Calculations on InTe (indium(II) telluride) (P6₃/mmc) with HSE06+D3 yield a calculated least direct gap of 1.08 eV, a calculated band gap with spin-orbit coupling of 0.70 eV, a density of 5.93 g/cm³ and an energy above competing phases of -18 meV/atom. Experiment gives InTe (I4/mcm) a density of 6.29 g/cm³ (298 K). Experiment gives InTe (P63/mmc) a band gap of 2.1 eV (film, 1 layer, scanning tunnelling spectroscopy) and a band gap of 1.8 eV (film, 2 layers, scanning tunnelling spectroscopy). With r2SCANh, we obtain for TlGa₂₈Al₃O₄₈ (P1) a net magnetic moment of 0.00 μB/atom. With r2SCAN meta-GGA, we obtain for AgIn₈ (I4/mmm) a net magnetic moment of 0.00 μB/atom. With HSE06 hybrid DFT, we obtain for LaPdSbO₆ (P312) a calculated band gap of 3.55 eV. Calculations on the (130) facet of La₂YO₃ (C2/m) with r2SCAN+rVV10 yield a work function of 2.82 eV. With r2SCAN, against HSE06's band edges, we obtain for Ge replacing Bi (GeBi) in La₄Bi₂O₉ (P1) a defect's donor level, below the conduction-band bottom of 1.35 eV, a defect's acceptor level, above the valence-band top of 2.26 eV and a defect's deepest level, from the nearer band edge of 1.35 eV. With r2SCAN meta-GGA, we obtain for a neutral vacancy on the N sublattice (VN) in Ga₂Hf₅N₃ (R-3m) (nitrogen-rich environment) a formation energy of 3.93 eV. With HSE06 hybrid DFT, we obtain for TbTaO4 (P2/c) (remark: 4f levels left out) a calculated least direct gap of 6.13 eV and a calculated band gap with spin-orbit coupling of 5.66 eV. In the lab, TbTaO4 (C2/c) shows a band gap of 4.0 eV (optical transmittance).